hexagonal Ge2 Ni1 Y3 Zn3(11-20) surface (P-62m), non-spin-polarized; DFT-r2SCAN; surface formation energy 1.29 J m⁻²
epsilon-Au3In(1 0 0) surface; DFT-r2SCAN; work function 4.82 eV
YAlGeO5 (Pbam), (121) surface; DFT-r2SCAN; surface formation energy 1.56 J m⁻²
RbRhP (P4/nmm); DFT-r2SCAN; λ_ep⟨(ħω)²⟩ in r²SCAN, including any correction for spin–orbit coupling 160 meV²; logarithmic average phonon frequency ω_log 18.6 meV
tetragonal Ga3 Gd1 Ni1 (I4mm); DFT-r2SCAN; enthalpy of formation -0.62 eV per atom
monoclinic Ca3 Cr2 O14 Si4 (C2/c); DFT-r2SCAN; inverse absorption coefficient α⁻¹ at 30.4 nm from time-dependent density functional theory 16.4 nm; inverse absorption coefficient α⁻¹ at 58.4 nm from time-dependent density functional theory 7.4 nm; reflectivity at 30.4 nm (TDDFT) 1.6 %; reflectivity at 58.4 nm (TDDFT) 10.2 %
rhombohedral S1 Se4 Zn5(11-20) surface (R3m); DFT-r2SCAN; VBM depth below vacuum 6.02 eV
Ca2La2MgTi3O12 (P1); DFT-HSE06; total magnetic moment per atom 0.00 μB per atom
rhombohedral B2 O6 Sr1 Ti1 (R-3); Boltzmann equation in r2SCAN; coherence fraction κ_C/(κ_P + κ_C) at 300 K from r2SCAN BTE calculations 6.73 %; lattice thermal conductivity anisotropy ratio κ_max/κ_min at 300 K (BTE, r2SCAN) 1.93; minimum principal component of κ_ph(300 K) from the BTE at the r²SCAN level 3.41 W/mK; mean relative phonon linewidth at 300 K (BTE, r2SCAN) 2.26 %; κ_l,avg (300 K, phonon BTE, r2SCAN) 5.52 W/mK; isotropically averaged lattice contribution to the thermal conductivity for a crystallite size of 20 nm at 300 K (DFT, r2SCAN) 2.89 W/mK
tetragonal Ag2 Be1 Se4 Sn1 (I-42m); DFT-HSE06; density of states effective mass of holes calculated with the HSE06 hybrid functional 0.42 mₑ; valence-band N_v*K* at the HSE06 level 0.7; minimum effective mass of holes over all directions at the HSE06 level 0.48 mₑ; HSE06-calculated hole mass m_h along the highest-mass direction 0.63 mₑ; smallest HSE06 direct gap between the top two valence bands near the band edge 0.14 eV; assured hole complexity factor calculated with the HSE06 hybrid functional 0.7
orthorhombic Ge4 La3 Zn4 (Immm); DFT-r2SCAN; e-ph-limited resistivity at 300 K, minimised over current direction 67.99 μΩ-cm
4H-SiC(10-10) surface; DFT-r2SCAN; surface formation energy 3.17 J m⁻²; vs experiment: SiC (hexagonal, P63mc): mean surface energy = 3 J/m²
tetragonal Ga2 Ge1 N4 Zn1(1 0 3) surface (I-42m); r2SCAN+rVV10; surface formation energy 2.61 J m⁻²
tetragonal Be1 O4 Sr1 Zn2 (I-42m); DFT-r2SCAN; calculated E_g^dir 2.56 eV
lanarkite-type Pb2O(SeO4); DFT-r2SCAN; modulus of rigidity 16 GPa; modulus of elasticity 42 GPa
rhombohedral N1 Sr2 (R-3m); vdW-DF-cx; volume 28.6 Å³/atom
Ruddlesden-Popper Ba2ZrO4 (I4/mmm); DFT-r2SCAN; volumetric mass density 6.02 g cm⁻³; decomposition energy ΔE_d (compound minus competing phases) -9 meV/atom; atomisation energy per atom 6.40 eV per atom
rhombohedral Ga1 Ge1 Se1 (R-3m); a fit to the RPA's screening (on r2SCAN's bands); inverse screening length 1.19 Å⁻¹
tetradymite Bi2Te2S, temperature: 600, carriers: holes, doping: 19; strained cells' stresses (r2SCAN+rVV10); longitudinal modulus used as AMSET input 55 GPa
orthorhombic Hf1 Sn1 Te3 (Pnma); r2SCAN+rVV10; volume 32.8 Å³/atom
tetragonal Ca1 Pt5 Si2 (I4/mmm); r2SCAN, intrinsic part, bands filled at 300 K; intrinsic spin Hall conductivity calculated with r²SCAN 152 ħ/e S/cm; unconventional spin Hall conductivity (r²SCAN, spin polarisation along the spin flow) 28 ħ/e S/cm
orthorhombic O3 Sr1 Zn2 (Immm); Boltzmann equation in r2SCAN; coherence fraction κ_C/(κ_P + κ_C) at 300 K from r2SCAN BTE calculations 9.70 %; lattice thermal conductivity anisotropy ratio κ_max/κ_min at 300 K (BTE, r2SCAN) 1.22; minimum principal component of κ_ph(300 K) from the BTE at the r²SCAN level 4.11 W/mK; mean relative phonon linewidth at 300 K (BTE, r2SCAN) 4.99 %; κ_l,avg (300 K, phonon BTE, r2SCAN) 4.55 W/mK; isotropically averaged lattice contribution to the thermal conductivity for a crystallite size of 20 nm at 300 K (DFT, r2SCAN) 2.62 W/mK
tetragonal Rh1 Sc4 (I4/m); r2SCAN+rVV10; maximum local magnetic moment 0.15 μB; spontaneous magnetization 0.00 T; magnitude of the spin polarization at the Fermi level 0.00 %; energy advantage of parallel spin alignment over the best alternative arrangement -15 meV per magnetic atom
omega-Hf; DFT-r2SCAN; calculated band gap 0.00 eV; vs experiment: Hf (hcp, P63/mmc): band gap = 0 eV (a metal, no gap)
La2Al2Si3 (C2/m); r2SCAN, quasi-harmonic to first order; average linear CTE at 300 K (r2SCAN) 10.24 10⁻⁶/K; mean α_L (r²SCAN, 300–1000 K) 11.0 10⁻⁶/K; average Grüneisen parameter at 300 K (r2SCAN) 1.36; r2SCAN thermal pressure coefficient at 300 K 2.23 MPa/K
orthorhombic B2 Ca1 Rh2 (Fddd); DFT-r2SCAN; modulus of rigidity 58 GPa; modulus of elasticity 155 GPa
tetragonal Mo1 Ni1 O6 Sr2 (I4/m); r2SCAN+U (remark: without scattering by spins); lattice thermal conductivity along the a axis at 300 K from the Boltzmann transport equation with r2SCAN+U 2.43 W/mK; r2SCAN+U phonon thermal conductivity in the b direction at 300 K from the Boltzmann transport equation 2.43 W/mK; c-axis lattice thermal conductivity at 300 K from the Boltzmann transport equation with r2SCAN+U 2.82 W/mK; lattice thermal conductivity along the most conductive direction at 300 K (BTE, r2SCAN+U) 2.82 W/mK; average lattice thermal conductivity of the isotopically pure crystal at 300 K (BTE, r2SCAN+U) 2.57 W/mK
Sr2CuO2Br (R-3m); r2SCAN+U+rVV10; volume 21.9 Å³/atom; vs experiment: volume = 22.21 Å³/atom (diffraction)
Rh2Si (Pnma); r2SCAN+rVV10; volume 13.0 Å³/atom
rock-salt BaO (Fm-3m); DFT-HSE06; calculated E_g^dir 3.27 eV; vs experiment: smallest direct gap = 3.98 eV (NaCl type, single crystal, 2 K, direct gap at X point)
Cu2SiTe2Se (Cmc21), (110) surface; DFT-r2SCAN; surface formation energy 0.28 J m⁻²
ilmenite CdSnO3 (R-3); G0W0 from r2SCAN, with spin-orbit coupling where it matters, averaged at 300 K, over all directions; average effective mass of holes in one-shot GW 3.28 mₑ